With DFT-PBEsol, we obtain for a (11-20) slab of trigonal Al3NPAs (P3m1, trigonal) (5.5 Å slab) an ionization potential (IP) of 5.2 eV.
With DFT-PBEsol, we obtain for rhombohedral GaAl2InO6 (R3, rhombohedral) a low-frequency dielectric constant of 13.
Calculations on hexagonal MoO3 (P6/mmm, hexagonal) with SevenNet-l3i5 (machine-learned potential) yield a B_0 of 139 GPa.
Calculations on a (100) slab of monoclinic CoNiGeSi (P21, monoclinic) (13.7 Å slab) with DFT-r2SCAN (remark: doubtful: it includes the strain energy of another functional's geometry) yield a surface energy of 1.3 J/m2.
With WC, we obtain for a (10-10) slab of wurtzite InSb (8.1 Å slab) (remark: doubtful: it includes the strain energy of another functional's geometry) a surface energy of 0.3 J/m2.
Calculations on a (110) slab of monoclinic Ga4GeS8 (C2/m, monoclinic) (3.5 Å slab) with HSEsol (remark: doubtful: the cells may differ in a second way, such as a distortion that only some of them made, so their differences needn't come from the stated change) yield a computed lowest direct band-gap energy E_dir of 2.275 eV.
Calculations on MnP-type NiSi (Pnma) with DFT-PBEsol (remark: doubtful: it includes the strain energy of another functional's geometry) yield a formation energy from the elements of -0.6 eV atom⁻¹. When NiSi (Pnma) is measured, the formation enthalpy is -20.6 kcal/mol (298 K).
With PET-OMAD-S (machine-learned potential), we obtain for Se at the P position in orthorhombic InP (Imm2, orthorhombic) (-1.2% (110) epitaxial strain, dopant fraction 1/16) a substitutional energy of -0.5 eV.
Calculations on a (11-20) slab of rhombohedral TlBiSeTe (R3m, rhombohedral) (8.7 Å slab) with HSEsol yield an EA of 3.7 eV.
With DFT-PBE, we obtain for Ga3Al2PSb3As (Cm) an alloy formation enthalpy from the Cm parent compounds Ga3Al2PAs4 and Ga3Al2PSb4 of 2.860 meV per atom.
Calculations on a two-dimensional crystal of alpha-MgCl2 (1L) with DFT (LDA) yield a computed lowest direct band-gap energy E_dir of 5.818 eV. Experiment gives bulk MgCl2 (R-3m) a band gap of 9.2 eV.
With DFT-PBEsol, we obtain for a (010) slab of α′-Ga2S3 (Cc, monoclinic) (6.4 Å slab) a computed band gap of 2.0 eV. As measured, bulk Ga2S3 (monoclinic, Cc) has a band gap of 3.05 eV (single crystal, 300 K, thermoreflectance).
With DFT-r2SCAN, we obtain for a (001)-cut slab of CoAl (thickness t ≈ 12 Å (ordered-cell indices), Ag substitution at the outermost Al sites) a near-Fermi-level density of states (DOS, window half-width ≈ 0.2 eV) of 0.702 states/eV per atom, a spin polarization near the Fermi level of -45.23 % and a max. atomic spin moment m_s of 1.722 μB.
With DFT-PBEsol, we obtain for B2 NiMn a net magnetic moment μ of 2.1 μB per atom.
With DFT-PBEsol, we obtain for a (001) slab of osbornite (TiN) (6.4 Å slab) a work function φ of 3.0 eV. In experiments on TiN (Fm-3m), the work function is 4.6 eV.
With PET-MAD-S 1.6 (machine-learned potential), we obtain for the (100) surface of Ga3As2Sb (Imm2) (8.2 Å film) a surface energy of 0.6 J/m2.
With DFT-PBEsol, we obtain for a (001) slab of alpha-PbO2-type GeO2 (4.8 Å slab) a computed lowest direct band-gap energy E_dir of 3.407 eV. Experimentally, bulk GeO2 (rutile, P42/mnm) has an optical gap of 5.35 eV (direct-allowed transition).
Calculations on a (010) slab of monoclinic Ga3AlP2As2 (Cm, monoclinic) (7.9 Å slab) with DFT-PBEsol yield a mean nearest-neighbour (NN) spacing of 2.361 angstrom, a film thickness measured between the outermost atomic centers of 6.537 angstrom and a minimum interatomic distance of 2.325 angstrom.
Calculations on the (110) surface of SnSiO4 (C2221) (5.1 Å film) with RPBE yield a computed lowest direct band-gap energy E_dir of 3.112 eV.
With r²SCAN+D3(BJ), we obtain for a neutral vacant Na site in tetragonal NaBH4 (P42/nmc, tetragonal) (24 atoms/cell) a M_tot per cell of 1 μB and a max. atomic spin moment m_s of 0.076 μB.
Calculations on a (11-20) slab of trigonal InGaAsSb (P3m1, trigonal) (4.3 Å slab) with DFT-PBEsol yield an ionization potential (IP) of 5.2 eV.
With r²SCAN+D4, we obtain for rhombohedral In4AlP3Sb2 (R3m, rhombohedral) a computed band gap of 0.0 eV.
With r²SCAN+rVV10, we obtain for the neutral Hf self-interstitial in orthorhombic Hf3Ni2Si3 (Cmcm, orthorhombic) (48-atom simulation cell, with respect to the elemental phases) (remark: doubtful: it includes the strain energy of another functional's geometry) an E_form of 5.4 eV.
With DFT-PBEsol, we obtain for a (11-20) film of LiSn2As2 (about 8 Å thick, with Zn for the outermost Sn) an EA of 4.4 eV.